[Stillinger-Weber (force field)] ordered Cd0.5Hg0.5Se (space group P-4m2, #115), +1% biaxial strain in the (001) plane: strain energy E_s = 1.334 meV atom⁻¹, ⟨σ_∥⟩ (tension positive) = 0.756 GPa
[DFT (PBE)] As2SeS2, sheet, +1% biaxial strain in its plane: VBM depth below vacuum = 5.76 eV
[PET-OMat-S+D3(BJ) (machine-learned potential)] HfSSe (space group C2/m, #12), +3.6% shear strain between [010] and [100]: strain energy E_s = 1.740 meV atom⁻¹, shearing stress = 0.665 GPa
[hybrid DFT (HSE06)] ScSbSe2Te, two-dimensional crystal (remark: doubtful): VBM depth below vacuum = 6.23 eV
[rigid-ion Morse (force field)] ordered MgGe0.5Si0.5O3 (space group R3, #146): elastic tensor component C44 = 63.82 GPa, ν (Hill average) = 0.302, polycrystalline longitudinal sound velocity = 8.563 km s⁻¹, transverse wave speed c_T in a polycrystalline solid = 4.559 km s⁻¹, Debye temperature Θ_D from the average sound velocity = 714.0 K
[DFT (PBEsol)] LuTe (lutetium monotelluride) (space group P-6m2, #187): mass per unit volume = 9.461 g cm⁻³, average nearest-neighbor distance = 3.011 Å, lattice constant a = 3.947 Å, c = 3.935 Å, d_min(Lu–any atom) = 3.011 Å
[PET-OMat-S (machine-learned potential)] IrZn (space group P63/mmc): average volume per atom = 17.6 Å³/atom
[DFT (PBEsol)] WTe2, sheet, -0.8% biaxial strain in its plane: average nearest-neighbor distance = 2.709 Å, thickness t measured between outermost atomic centres = 3.650 Å, shortest Te–X distance (X in the first shell) = 2.709 Å, longest Te–neighbour distance in the first coordination sphere = 2.709 Å
[hybrid DFT (HSE06)] MnS2 (manganese disulfide) (space group Fd-3m, #227): net spin moment = 1.00 μB/atom
[DFT (r2SCAN)] Bi2WO6 (space group Cmce): theoretical smallest direct gap = 1.257 eV
[MACE-MPA-0 (machine-learned potential)] SrAl2SnO6 (strontium aluminum tin oxide) (space group Imm2, #44) (remark: without LO-TO splitting): ω_max(Γ) = 751 cm^-1
[optB86b-vdW] N-phase sodium niobate: theoretical electronic band gap = 2.85 eV; vs experiment: NaNbO3 (Pbcm): optical gap = 3.5 eV (at an unstated temperature, by electron energy-loss spectroscopy, on a polycrystal)
[DFT (PBEsol)] simple cubic silicon, at 10 GPa: DOS within ~0.4 eV of E_F = 0.400 states/eV per atom
[DFT (PBEsol)] YSc4In3N8 (yttrium scandium indium nitride) (space group Pm, #6), +1% biaxial strain in the (001) plane: longest In–neighbour distance in the first coordination sphere = 2.428 Å, strain perpendicular to the (001) plane = -0.536 %
[GFN1-xTB (tight binding)] ordered Ga0.5Al0.5As (space group Cc, #9): relative energy E_rel (reference: Cm ordering) = 0.041 meV atom⁻¹
[PBE+D3(BJ)] BiSbSeTe2 (space group R3m, #160): lowest zone-center optical phonon frequency (negative if imaginary) = 45.38 cm^-1